DFT results

With PBE, we obtain for antiperovskite Ca3NBi (Pm-3m) a volume of 23.8 Å³/atom. Measurements on it find a volume of 23.36 Å³/atom (diffraction).

Calculations on Al2NiCo (P4/mmm, tetragonal) with MACE-MPA-0 (machine-learned potential) yield a volume of 11.8 Å³/atom.